First-principles data

NbZrO4 [P-4m2] | MACE-MPA-0 (machine-learned potential) (remark: without LO-TO splitting) | highest phonon wavenumber at q = 0 (without LO–TO splitting) 566 cm⁻¹
ZrRuP [Pnma], -0.5% uniaxial strain along [001] | r²SCAN | cell parameter a 6.457 angstrom | b-axis length 3.888 angstrom | lattice parameter c 7.279 angstrom | mass per unit volume 8.115 g cm⁻³ | nearest-neighbor distance averaged over all atoms 2.515 angstrom | shortest P–neighbor distance in the first coordination shell 2.397 angstrom [measured: ZrRuP (Pnma): a = 6.417, b = 3.862, c = 7.322 Å (on the paper's own axes)]
cubic Na3OI [Pm-3m], -2.4% biaxial strain in the (001) plane | GGA-PBE (remark: without LO-TO splitting) | highest phonon wavenumber at q = 0 (without LO–TO splitting) 346 cm⁻¹
cubic BaTiO3, -1% biaxial strain in the (001) plane | PET-OMat-S (machine-learned potential) (remark: without LO-TO splitting) | highest phonon wavenumber at q = 0 (without LO–TO splitting) 463 cm⁻¹ [measured: unstrained BaTiO3 (tetragonal perovskite, P4mm): highest zone-centre phonon 520 cm⁻¹ (powder, 300 K, Raman spectroscopy)]
cotunnite-type SnCl2 [Pnma], +3% biaxial strain in the (100) plane | HSE06@PBE | computed smallest direct gap 4.248 eV [measured: unstrained SnCl2 (Pnma): band gap 3.9 eV]
cubic SrHfO3 [Pm-3m] | GGA-PBEsol | energy per atom referenced to the Cmcm structure 39.55 meV/atom
hexagonal NbMoSe2S2 [P-6m2] | PBE+D3(BJ) | formation enthalpy -0.89 eV per atom
tetragonal Ti2CuAl [P4/mmm], +1% biaxial strain in the (001) plane | TPSS | N(E) within ~0.2 eV of EF 1.005 states/eV per atom
PbZnS2 [R-3m] | GGA-PBEsol | formation enthalpy -0.51 eV per atom
monoclinic Pb7GeO8 [Cm], +2% biaxial strain in the (001) plane | GGA-PBE | computed smallest direct gap 1.142 eV
Ti4S4Te3Se, sheet, +1.2% biaxial strain in its plane | DFT-LDA | strain-induced change in total energy 2.387 meV/atom | average in-plane stress (tensile positive) 0.718 N/m
t-Se | r²SCAN+D3(BJ) | mass per unit volume 4.854 g cm⁻³ | nearest-neighbor distance averaged over all atoms 2.384 angstrom | lattice parameter c 5.021 angstrom | minimum nearest-neighbour distance for Se 2.384 angstrom [measured: density 4.792 g/cm³ (hexagonal-rhombohedral, 293 K), a = 4.36, c = 4.95 Å (298 K, crystalline)]
hexagonal FeTe [P63/mmc] | GGA-PBE | formation enthalpy 0.05 eV per atom
trigonal Mg3Zn5O8 [P3m1], P3m1 order with 25% unlike pairs | rSCAN (remark: doubtful: it includes the strain energy of another functional's geometry) | formation enthalpy -2.15 eV per atom
CaHfRu4Ge4 [C2/m], +3.6% shear strain between [001] and [010] | GGA-PBE | nearest-neighbor distance averaged over all atoms 2.548 angstrom | shortest Hf–neighbor distance in the first coordination shell 3.150 angstrom | largest Hf–ligand distance in the first coordination shell 3.592 angstrom
cubic Mo2Ru [Fm-3m], on the lattice of Mo2Co | revPBE | N(E) within ~0.2 eV of EF 0.976 states/eV per atom | mean carrier speed at the Fermi energy 4.902 10⁵ m/s